We ran DFT-LDA on monoclinic Ca2PbBr6 in C2/m, monoclinic (biaxial ε∥ = +1.2%, (001) plane) and found that its calculated band gap is 3.2 eV.
We ran DFT (PBEsol) on tetragonal BaAu2Te2 in I4/mmm, tetragonal and found that its volume is 27 Å³ per atom.
When Cd2HgZn3O6 in P3m1 is calculated with MACE-MPA-0 (machine-learned potential), the energy of formation is -1.2 eV per atom.
When CsCl-type nickel monoaluminide (+2.25% [001]/[110] shear strain) is calculated with MVS, the density of states within about 0.2 eV of the Fermi level is 0.407 states/eV per atom and the mean Fermi velocity is 7.072 10⁵ m/s.
We ran HSE06+D3(BJ) on monoclinic Sb2Se3S in Cm, monoclinic and found that its mean electron mass is 0.22 electron masses.
When monoclinic CdIn2GeSbAs3 in Cm, monoclinic ([010] axis strained uniaxially by +0.75%) is calculated with DFT (PBEsol) (remark: doubtful: differences from other cells or methods may come from unequal k-meshes, smearings or other settings; without LO-TO splitting), the top optical phonon is 248 cm⁻¹.
When matlockite-type bismuth(III) oxybromide is calculated with PBEsol+U, the calculated band gap is 2.1 eV. When BiOBr (P4/nmm) is measured, the band gap is 2.8 eV.
When tetragonal CrNi5 in P4/mmm, tetragonal is calculated with DFT (r2SCAN), the lowest optical phonon at the zone centre (negative if imaginary) is 115.1 cm⁻¹.
We ran CHGNet 0.3.0 (machine-learned potential) on Pt8NiPd in P4/m (+1.6% biaxial strain in the (001) plane) (remark: without LO-TO splitting) and found that its top optical phonon is 164 cm⁻¹.
We ran DFT (r2SCAN) on rhombohedral Ga4PAsSb2 in R3m, rhombohedral (under 4.5 GPa) and found that its change in volume is -6.042 %.
We ran DFT (r2SCAN) on hexagonal Ti6Si2P in P-62m, hexagonal and found that its density is 4.518 g/cm³, its mean distance to the nearest neighbour is 2.554 Å, its lattice constant a is 6.778 Å, its lattice constant c is 3.458 Å and its mean distance from the Si site to its 9 nearest neighbours is 2.653 Å.
When cubic CuIn4 in Pm-3m, cubic is calculated with PET-OMat-S (machine-learned potential), the volume is 27 Å³ per atom.
When tetragonal Ti3In in P4/mmm, tetragonal is calculated with vdW-DF3-opt1, the energy of formation is -0.1 eV per atom.
When cubic Li3PO4 (lithium orthophosphate) in P-43m, cubic is calculated with DFT (PBEsol), the volume is 15 Å³ per atom. When Li3PO4 (Pnma) is measured, the volume is 9.85 Å³/atom (diffraction).
When tetragonal BaSrCl4 in P4/mmm, tetragonal is calculated with HSE06+BSE, the refractive index at 589 nm with excitons is 1.866.
When tetragonal LaPdZnGe2 in I-4m2, tetragonal (biaxial ε∥ = +1%, (110) plane) is calculated with DFT (r2SCAN), the lowest optical phonon at the zone centre (negative if imaginary) is 30.64 cm⁻¹.
We ran DFT (PBEsol) on NiAs2 in C2/c (remark: without LO-TO splitting) and found that its top optical phonon is 323 cm⁻¹.
When monoclinic NbW4Mo in C2/m, monoclinic (under 2 GPa) is calculated with DFT (r2SCAN) (remark: without LO-TO splitting), the top optical phonon is 275 cm⁻¹.
We ran optB88-vdW on tetragonal GeSn4SeTe4 in I4mm, tetragonal and found that its calculated band gap is 0.5 eV.
We ran DFT (r2SCAN) on hexagonal Hf2In in P6_3/mmc, hexagonal and found that its volume is 22 Å³ per atom.
We ran DFT (PBEsol) on tetragonal MoAu6Zn in P4/mmm, tetragonal and found that its density of states within about 0.2 eV of the Fermi level is 0.792 states/eV per atom, its spin polarisation near the Fermi level is -18.47 %, its shear modulus (Hill average) is 21.96 GPa, its Young's modulus (Hill average) is 62.90 GPa, its elastic constant C11 is 164.6 GPa and its elastic constant C12 is 146.5 GPa.
When cubic Mg6ZnAl in Pm-3, cubic is calculated with hybrid DFT (HSE06), the calculated band gap is 0.0 eV.
We ran HSEsol on orthorhombic Zr3MoRu2Si3 in Amm2, orthorhombic and found that its density of states within about 0.2 eV of the Fermi level is 0.222 states/eV per atom.
When Z phase (TaCrN) (biaxial ε∥ = -0.5%, (100) plane) is calculated with MACE-MPA-0 (machine-learned potential), the energy relative to the unstrained cell is 0.730 meV/atom and the mean in-plane stress, positive in tension is -2.109 GPa.
We ran DFT (r2SCAN) on TlIn4Br5 in Immm and found that its energy of formation is -0.9 eV per atom.
When hexagonal YTlSSe in P-6m2, hexagonal is calculated with optB88-vdW, the energy of formation is -1.6 eV per atom.
We ran DFT (PBEsol) on orthorhombic SrMg5Pd2 in Immm, orthorhombic and found that its density of states within about 0.4 eV of the Fermi level is 0.478 states/eV per atom.
We ran DFT (PBEsol) on VRh in Pmma (remark: doubtful) and found that its lowest optical phonon at the zone centre (negative if imaginary) is 75.80 cm⁻¹.
When BaRh2As in R-3m (on the lattice of BaRh2Sb) is calculated with optB88-vdW, the density of states within about 0.2 eV of the Fermi level is 0.436 states/eV per atom and the mean Fermi velocity is 3.835 10⁵ m/s.
We ran DFT (r2SCAN) on orthorhombic ZrSi2 (zirconium disilicide) in Cmcm, orthorhombic and found that its density of states within about 0.2 eV of the Fermi level is 0.233 states/eV per atom.
When tetragonal ScAlN2 in P-4m2, tetragonal (biaxial ε∥ = -1%, (110) plane) is calculated with DD-RSH-CAM, the calculated smallest direct gap is 4.799 eV.
We ran DFT (PBEsol) on VW2 in C2/m and found that its volume is 15 Å³ per atom.